Calculated properties

| Formula | Symmetry | Case | Method | Remark | Result | measured |
|---|---|---|---|---|---|---|
| tetragonal BaLaCoRuO6 | I-4 | - | GGA-PBEsol | - | magnetic moment 0.59 μB/atom | - |
| monoclinic GaAl4BP6 | Cm | +1% uniaxial strain along [010] | HSE | - | computed smallest direct gap 1.871 eV; hole mass (harmonic mean over directions) 0.385 m_e | - |
| tetragonal KLaSn2O6 | I-42m | -1% biaxial strain in the (001) plane | r²SCAN | - | strain normal to the (001) plane 0.755 % | - |
| tetragonal KAlSe2 | I4/mcm | - | HSE | - | lattice constant a 8.120 Å; lattice constant c 6.436 Å; density 3.507 g/cm³; mean distance to the nearest neighbour 2.615 Å; shortest distance from K to its first shell of neighbours 3.218 Å; longest distance from K to its first shell of neighbours 3.461 Å | - |
| orthorhombic Sc4Bi3Se | Cmmm | Cmmm order | GGA-PBEsol | - | density of states within about 0.4 eV of the Fermi level 0.413 states/eV per atom | - |
| orthorhombic BaLa2O4 | Cmcm | -0.75% uniaxial strain along [100] | r²SCAN | - | longest distance from La to its first shell of neighbours 2.556 Å; mean transverse strain 0.178 % | - |
| hexagonal NbW3S4Se4 | P-6m2 | -3% biaxial strain in the (0001) plane, other dimensions held | TM | - | density of states within about 0.4 eV of the Fermi level 0.263 states/eV per atom | - |
| Zn2VSe4 | I-4 | - | r²SCAN | - | density 4.864 g/cm³; mean distance to the nearest neighbour 2.383 Å; lattice constant a 5.576 Å; lattice constant c 10.93 Å; mean distance from the V site to its 4 nearest neighbours 2.353 Å | - |
| orthorhombic Fe2Pt3Al | Cmmm | spins ferromagnetic | r²SCAN | - | magnetic moment 1.14 μB/atom | - |
| cubic TaRuCoGa | F-43m | -2% biaxial strain in the (111) plane | DFT-LDA | - | density of states within about 0.2 eV of the Fermi level 0.753 states/eV per atom; mean Fermi velocity 2.451 10⁵ m/s; spin polarisation near the Fermi level 18.31 %; largest spin moment on one atom 0.472 μB; magnetocrystalline anisotropy (positive for an easy axis) -0.003 meV/atom; magnetocrystalline anisotropy per volume (positive for an easy axis) -0.038 MJ/m³ | - |
| tetragonal Ti4Pd4Cu4Ga2AlIn | I-42m | - | PET-OMAD-S (machine-learned potential) | - | shear modulus (Hill average) 40.28 GPa; Young's modulus (Hill average) 110.5 GPa; elastic constant C11 161.5 GPa; elastic constant C12 135.3 GPa; elastic constant C13 133.4 GPa; elastic constant C33 166.0 GPa | - |
| Pb2HfZrF12 | C222 | - | HSE | - | formation energy -3.42 eV/atom | - |
| hexagonal Co4PtCu | P-6 | - | r²SCAN | - | density of states within about 0.2 eV of the Fermi level 0.705 states/eV per atom; spin polarisation near the Fermi level -59.34 %; shear modulus (Hill average) 72.65 GPa; Young's modulus (Hill average) 195.6 GPa; elastic constant C11 309.5 GPa; elastic constant C12 207.5 GPa | - |
| orthorhombic InAlPSb | P222_1 | - | optPBE-vdW | - | formation energy -0.25 eV/atom | - |
| Mg2Hg3Zn2Te7 | R3m | -1.5% biaxial strain in the (10-10) plane | GGA-PBEsol | - | volume 31.8 Å³/atom | - |
| tetragonal Zn4NiCuGa2 | P4/mmm | - | GGA-PBEsol | - | volume 13.7 Å³/atom | - |
| PbNa2GeO4 | I222 | - | MACE-MPA-0 (machine-learned potential) | - | lowest optical phonon at the zone centre (negative if imaginary) -153.5 cm⁻¹ | - |
| monoclinic scandium oxybromide | C2/m | - | rVV10 | - | computed smallest direct gap 3.245 eV | - |
| trigonal HfTi2Te6 | P-31m | - | DFT-LDA | doubtful: the average over energy may be far from the value at the Fermi level itself, and can even change the other way | density of states within about 0.2 eV of the Fermi level 0.490 states/eV per atom | - |
| tetragonal Pt3Ni | P4/mmm | +1.6% uniaxial strain along [001], other dimensions held | GGA-PBEsol | - | magnetic moment 0.41 μB/atom | - |
| rhombohedral Pt2NiRu3 | R3m | - | r²SCAN | - | volume 16.3 Å³/atom | - |
| tetragonal AuPbSeF | P4/nmm | on the lattice of AgPbSeF | GGA-PBEsol | - | bulk modulus 71 GPa | - |
| demicheleite-(Br) (BiSBr) | Pnma | - | DFT-LDA | - | computed band gap 1.78 eV | band gap = 1.95 eV (experimental value quoted from Springer Materials) |
| Rb2TeSeS4 | P1 | +1.2% uniaxial strain along [001] | r2SCAN+D3(BJ)-ATM | - | computed smallest direct gap 1.490 eV | - |